h-BN-type MgO, initial symmetry P63/mmc | GW (G0W0 from PBE) | calculated VBM–CBM gap: 5.84 eV [experiment: MgO (Fm-3m): band gap = 7.8 eV (direct)]
HfSSe in P3m1, +1.5% shear strain between [0001] and [1-100] | PBE+D3(BJ) (remark: without LO-TO splitting) | highest-frequency Γ mode without LO–TO splitting: 304 1/cm
rock-salt GaTe in Fm-3m | LDA | volume: 23.8 Å^3/atom [experiment: GaTe (C2/m): volume = 29.94 Å³/atom (diffraction)]
Pb2ZrNbO6 in Pmm2 | r2SCAN (remark: doubtful: it includes the strain energy of another functional's geometry) | formation energy: -2.47 eV per atom
TaNb3AsP3 in Cm | vdW-DF (remark: doubtful) | density of electronic states g(E) within roughly 0.2 eV on either side of the Fermi level: 0.144 states/eV per atom
HfTaO4 in P21/c | LDA (remark: doubtful: it includes the strain energy of another functional's geometry) | formation energy: -3.44 eV per atom
LaScO3 in P3m1, fixed LaYO3 cell | PBEsol (remark: without LO-TO splitting) | highest-frequency Γ mode without LO–TO splitting: 580 1/cm
TaNbO5 in P2/m | AM05 | calculated E_g (direct): 1.775 eV
WRe3O12 in Pmm2, -0.8% uniaxial strain along [100] | r2SCAN (remark: doubtful) | density of electronic states g(E) within roughly 0.4 eV on either side of the Fermi level: 0.301 states/eV per atom
tetragonal perovskite PbVO3, AFM, alternating (001) planes | HSE06 | largest local magnetic moment (spin contribution): 0.989 Bohr magnetons
MnTe in R-3m | PBE | calculated VBM–CBM gap: 0.00 eV [experiment: MnTe (hexagonal, P63/mmc): optical gap = 1.25 eV (300 K, optical absorption and reflection)]
Cs2NaInCl6 in Fm-3m, biaxial ε_∥ = +1.6%, (001) plane | PBEsol | CBM effective mass: 0.43 m0
Li2GeMoO6 in R-3, shear strain of +3% between the [11-20] and [1-100] directions | PET-OMat-S (machine-learned potential) | ΔE vs. the undeformed cell: 3.133 meV per atom | shearing stress: 3.355 GPa
GaIn3As4 in R3m | PBEsol | formation energy: -0.23 eV per atom
CuZnSn4O10 in Amm2 | r2SCAN | crystal density: 6.046 g/cm^3 | average distance from each atom to its closest neighbor: 2.000 angstrom | cell length a: 10.19 angstrom | b-axis lattice constant: 3.979 angstrom | lattice parameter c: 10.34 angstrom | mean bond length between the Cu site and its 6 nearest neighbours: 2.155 angstrom
anti-K2NiF4-type Sr4P2O | PBE | incompressibility: 50 GPa
In2Te2S, ultrathin sheet | PBEsol | density of electronic states g(E) within roughly 0.2 eV on either side of the Fermi level: 0.374 states/eV per atom
ordered LiTa0.5Nb0.5Se3 in P4/m | r2SCAN | calculated VBM–CBM gap: 0.00 eV
Fe2Co3Pd3 in P-4m2, fixed Fe2Co3Ni3 cell | RPBE | net magnetic moment μ: 1.44 μB per atom
wurtzite ZnO in P63mc, +3% biaxial strain in the (0001) plane, other dimensions held | PBEsol | calculated E_g (direct): 0.670 eV [experiment: unstrained ZnO (P63mc): band gap = 3.2 eV (bulk)]
SrCa3Zn2N4 in Amm2, +0.75% biaxial strain in the (001) plane | LDA | CBM effective mass: 0.33 m0
PbSc2NbO6 in R32 | PBE | crystal density: 6.061 g/cm^3 | average distance from each atom to its closest neighbor: 2.022 angstrom | cell length a: 5.720 angstrom | lattice parameter c: 14.10 angstrom | mean bond length between the Pb site and its 3 nearest neighbours: 2.412 angstrom
BaZn2PAs in P4mm | PET-MAD-S 1.6 (machine-learned potential) | volume: 26.0 Å^3/atom
MnS in P63/mmc, uniaxially strained by -3.6% along [0001] | WC | net magnetic moment μ: 0.00 μB per atom
beta-Zn2P2O7 in C2/m | vdW-DF2 | formation energy: -2.08 eV per atom [experiment: Zn2P2O7 (C2/c): formation enthalpy = -600 kcal/mol (single crystal, 298.15 K)]
ordered Sn0.5Ge0.5S in Cmc21 | vdW-DF-cx | volume: 22.7 Å^3/atom
GeZnSnO4 in Pmma | HSE06 | calculated VBM–CBM gap: 0.91 eV
HfSi2O6 in C222, at 2 GPa | HSEsol | calculated E_g (direct): 6.921 eV
HfNbO4 in P-4m2, -2% biaxial strain in the (001) plane | PBE (remark: doubtful: the average over energy may be far from the value at the Fermi level itself, and can even change the other way) | density of electronic states g(E) within roughly 0.2 eV on either side of the Fermi level: 0.683 states/eV per atom
CoNi2WO6 in R3, at 2 GPa | PBEsol+U | calculated VBM–CBM gap: 0.00 eV
A-type Y2O3 | PBEsol | volume: 13.2 Å^3/atom [experiment: Y2O3 (Ia-3): volume = 14.87 Å³/atom (diffraction)]
SnCd3Se3Te in Pm, fixed SnGe3Se3Te cell | rev-vdW-DF2 | calculated VBM–CBM gap: 0.00 eV